TiBr2Cl in Amm2, -1% biaxial strain in the (100) plane / r²SCAN+D3(BJ) / mean atomic volume 26.2 Å³/atom
triclinic Ag2Al2STe3 in P1, No. 1 / r²SCAN / mean atomic volume 28.0 Å³/atom
trigonal Ti2Zr2S7Se in P3m1, No. 156 / rev-vdW-DF2 / mean atomic volume 20.9 Å³/atom
Co4Cu3Pd in P-6m2 / GGA-PBEsol / mean atomic volume 11.4 Å³/atom
trigonal CsInCdCl6 in P312, No. 149 / PBEsol+D3(BJ) / mean atomic volume 31.5 Å³/atom
tetragonal CdZn3O4 in P-4m2, No. 115 / GGA-PBEsol / mean atomic volume 12.8 Å³/atom
tetragonal Au5GaP in P4/mmm, No. 123 / HSE06 / mean atomic volume 17.8 Å³/atom
rhombohedral BaRa2Sc3Si3H3 in R3, No. 146 / r²SCAN / mean atomic volume 25.4 Å³/atom
monoclinic In2AlGaS4 in C2, No. 5, at 4 GPa / GGA-PBEsol / mean atomic volume 20.2 Å³/atom
trigonal Ca2TeF2 in P-3m1, No. 164, -1.5% biaxial strain in the (11-20) plane / vdW-DF2 / mean atomic volume 21.8 Å³/atom
hexagonal CaLa2Ag6 in P6/mmm, No. 191, -1.6% uniaxial strain along [11-20] / HSE06 / mean atomic volume 25.1 Å³/atom
tetragonal MgCoMn2B in P4/mmm, No. 123 / r²SCAN / mean atomic volume 13.1 Å³/atom
hexagonal ZrPdGa in P63/mmc, No. 194 / PET-OMat-S (machine-learned potential) / mean atomic volume 17.3 Å³/atom
rhombohedral TaAlCo3Cu in R3m, No. 160 / GGA-PBEsol / mean atomic volume 12.2 Å³/atom
tetragonal MgPd6Ga in P4/mmm, No. 123 / HSE06 / mean atomic volume 15.0 Å³/atom
monoclinic C14H14Cl2N2O4Pt in C2/c, No. 15, at 6 GPa / r²SCAN+D3(BJ) / mean atomic volume 8.6 Å³/atom [measured: C14H14Cl2N2O4Pt (C2/c) at ambient pressure: volume 10.99 Å³/atom (150 K, diffraction)]
monoclinic Ba2VO3 in C2/m, No. 12 / HISS / mean atomic volume 16.4 Å³/atom
monoclinic ReMoPAs3 in Cm, No. 8 / GGA-PBEsol / mean atomic volume 15.8 Å³/atom
Ir3Si in I4/mcm, -1% biaxial strain in the (110) plane / GGA-PBEsol / mean atomic volume 13.4 Å³/atom
ZnAuAlTe4 in I-4 / r²SCAN / mean atomic volume 30.2 Å³/atom
cubic CsYbF3 in Pm-3m, No. 221 / r²SCAN / mean atomic volume 17.3 Å³/atom
β-acetonitrile (C2H3N) / PET-OMat-S+D3(BJ) (machine-learned potential) / mean atomic volume 9.7 Å³/atom [measured: volume 10.74 Å³/atom (206 K, diffraction)]
orthorhombic ErCoIr4 in Cmmm, No. 65, at 10 GPa / PET-OMat-S (machine-learned potential) / mean atomic volume 15.8 Å³/atom
In3PAsSb in Pm, +1% biaxial strain in the (001) plane / GGA-PBEsol / mean atomic volume 29.7 Å³/atom